r2SCAN predicts that a ZnAlON(001) slab (P4_12_12, #92) has an ionization potential of 5.1 eV.
HSE06 predicts that BaCa2MgCd5AsP5 (Cm, #8) has a calculated least direct gap of 1.56 eV and a calculated band gap with spin-orbit coupling of 1.52 eV.
r2SCAN gives ScMg7N2 (P-3m1) (spin-orbit: if heavy) a phonon-limited resistivity at 300 K along the best direction in r2SCAN, with any correction for spin-orbit coupling of 8.83 μΩ cm, a ratio of the highest to the lowest resistivity by direction in r2SCAN, with any correction for spin-orbit coupling of 82.36, a phonon-limited resistivity at 77 K by Ziman's formula in r2SCAN, with any correction for spin-orbit coupling of 1.53 μΩ cm, a rise of the phonon-limited resistivity with temperature at 300 K in r2SCAN, with any correction for spin-orbit coupling of 0.387 % per K, a Drude lifetime of the electrons at 300 K in r2SCAN, with any correction for spin-orbit coupling of 22.1 fs and a plasma energy in r2SCAN, with any correction for spin-orbit coupling of 4.10 eV.
r2SCAN predicts that a HfWRe2N6(001) slab (C222_1, #20) has an ionization potential of 3.2 eV.
r2SCAN predicts that Y12Cu5Sn (Immm) has a net magnetic moment of 0.0 μB per atom.
HSE06 predicts that Pb3BiAuS5 (Cm, #8) has a calculated band gap of 1.4 eV.
r2SCAN gives LuNiC2 (Cm, #8) a shear modulus of 111 GPa and a Young's modulus of 275 GPa.
r2SCAN, from the optical spectrum gives LiB4 (Immm, #71) a plasma energy of the free electrons of 8.37 eV.
HSE06 predicts that Lu3Ga5O12 (Ia-3d, #230) has a calculated band gap of 5.3 eV. Experiment gives it an optical gap of 5.53 eV (295 K, absorption onset).
a learned potential, on a structure that the potential relaxed and DFT didn't gives CaHgO2 (R-3m, #166) a volume by a learned potential, on a structure that it relaxed and DFT didn't of 17.12 Å³ per atom, a formation energy by a learned potential, on a structure that it relaxed and DFT didn't of -1.973 eV per atom and an energy above rivals by a learned potential, on a structure that it relaxed and DFT didn't of -98 meV per atom.
r2SCAN predicts that Rb3Ba4AgHf2Zr2Nb4O24 (Cmm2, #35) has an energy above competing phases of 13 meV/atom and a cohesive energy of 6.39 eV/atom.
r2SCAN, from the Fermi surface gives TiNiPt2 (P4/mmm, #123) a mean plasma frequency of 2.57 eV.
HSE06 gives Sr3CuVN3 (P-3, #147) a volume of 21 Å³ per atom.
Ziman's formula (on r2SCAN's electron-phonon coupling, with PBEsol's spin-orbit correction) predicts that LuScSb2 (R-3m) (spin-orbit: if heavy) has a rise of the phonon-limited resistivity with temperature at 300 K in r2SCAN, with any correction for spin-orbit coupling of 0.363 % per K.
r2SCAN+U gives NbV3O8 (Immm) a largest atomic moment of 1.42 μB, a magnetisation of 0.37 T and a lead of parallel spins over the best other order of 7 meV per magnetic atom.
HSE06 predicts that Li4TaNb3O12 (R3, #146) has a net magnetic moment of 0.0 μB per atom.